CoBe12 [I4/mmm, #139], -1.5% biaxial strain in the (001) plane | DFT-PBEsol | strain normal to the (001) plane: 0.282 %
WTiLiO5 [Amm2, #38], +1.5% uniaxial strain along [001] | DFT-PBEsol | lattice constant a: 10.08 Å | lattice constant b: 3.761 Å | lattice constant c: 9.854 Å | density: 5.666 g/cm³ | mean distance to the nearest neighbour: 1.878 Å | shortest distance from O to its first shell of neighbours: 1.807 Å
6H-ZnS, started as P63mc (form 1) | MACE-MPA-0 (machine-learned potential) | volume: 20.2 Å³/atom; vs measured: ZnS (16-layer polytype, P63mc): volume = 19.78 Å³/atom (diffraction)
CuCo [P-6m2, #187], +0.8% uniaxial strain along [11-20] | DFT-PBEsol | volume: 10.9 Å³/atom
AuK2PCl6 [Fm-3m, #225] | DFT-PBEsol | formation energy: -1.03 eV/atom
L12 InPt3, +1.6% biaxial strain in the (111) plane | DFT-PBEsol | density of states at the Fermi level: 0.800 states/eV per atom | mean Fermi velocity: 3.872 10⁵ m/s | energy relative to the unstrained cell: 8.256 meV/atom | mean in-plane stress, positive in tension: 5.109 GPa
Sn2SO5 [C2/m, #12] | HSE06@PBE | calculated smallest direct gap: 3.900 eV
Ga2NP [R3m, #160], at 6 GPa | DFT-PBE | calculated band gap: 0.00 eV
Nb2HfO6 [C2, #5], on the lattice of HfTi2O6 | DFT-PBE | calculated band gap: 0.00 eV
SnMg5CaGeO2 [Amm2, #38] | MACE-MPA-0 (machine-learned potential) | formation energy: -1.20 eV/atom
C14 FeBe2 | PET-OMat-S (machine-learned potential) | formation energy: -0.29 eV/atom
BiSe3 [R3m, #160] | DFT-PBEsol | volume: 24.6 Å³/atom
BiS3 [R3m, #160] | DFT-PBE | calculated band gap: 0.00 eV
AlZr2Ti [R-3m, #166], +1.6% uniaxial strain along [11-20], other dimensions held | SevenNet-0 (machine-learned potential) | energy relative to the unstrained cell: 2.217 meV/atom | uniaxial stress, positive in tension: 2.169 GPa
SnMoS4, atomically thin sheet | DFT-r2SCAN | density of states within about 0.2 eV of the Fermi level: 0.356 states/eV per atom
SnSi3C2Ge2 [Pm, #6] | DFT-PBEsol | volume: 15.5 Å³/atom
4H-SnS2 | GW (G0W0@PBE) | calculated band gap: 2.15 eV; vs measured: band gap = 2.22 eV (4-layer polytype, optical absorption)
Pb2CdMgO4 [Pm, #6] | MACE-MPA-0 (machine-learned potential) | shear modulus (Hill average): 8.81 GPa | Young's modulus (Hill average): 23.90 GPa | Poisson's ratio (Hill average): 0.357 | longitudinal speed of sound in a polycrystal: 2.477 km/s | transverse speed of sound in a polycrystal: 1.168 km/s | elastic Debye temperature: 144.7 K
Ti3Se4Te2, sheet | DFT (LDA) | calculated band gap: 0.00 eV
Ga5NP3As [Cm, #8] | DFT-PBE | mean distance from the Ga site to its first shell of neighbours: 2.301 Å
hexagonal Ta5Si3 [P63/mcm] | PET-OMat-S (machine-learned potential) | formation energy: -0.52 eV/atom; vs measured: Ta5Si3 (I4/mcm): formation enthalpy = -76 kcal/mol (298 K)
Be4MgSSe4 [Imm2, #44] | DFT-PBEsol | lowest optical phonon at the zone centre (negative if imaginary): 66.69 cm⁻¹
NiFeB2 [I-4m2, #119], +2.4% biaxial strain in the (100) plane | DFT-PBE | lattice constant c: 15.08 Å | density: 6.874 g/cm³ | mean distance to the nearest neighbour: 1.980 Å | shortest distance from B to its first shell of neighbours: 1.790 Å | longest distance from B to its first shell of neighbours: 1.838 Å | strain normal to the (100) plane: -2.368 %
AlScGa2O6 [R3, #146] | DFT-PBE | static dielectric constant: 16.5